First-principles data

Crystal; Space group; System; Functional; Calculated smallest direct gap [eV]; measured
Rb2NaAgTiS4; C222; lattice parameters set to Rb2NaAgTiSe4 values; DFT-PBEsol; 1.816; -
Rb2PdC2; P-3m1; -; evGW@r²SCAN; 2.745; smallest direct gap 2.77 eV (powder, diffuse reflectance)
RbMgN3O6; R3; -; PBE0; 5.441; -
Au2SiSe3; Cmc21; lattice parameters set to Au2SiS3 values; HSE06+D3; 2.004; -
TiGeO4; I-4m2; -; DFT-PBEsol; 2.665; -
LaTaO4; Cmc21; -3% (100) biaxial strain; DD-RSH-CAM; 5.922; -
KLiCdO2; P3m1; -; DFT (LDA); 1.147; -
Cu2HgSiSeS2Te; Cm; -1.5% uniaxial strain along [100]; PBEsol+D3(BJ); 0.482; -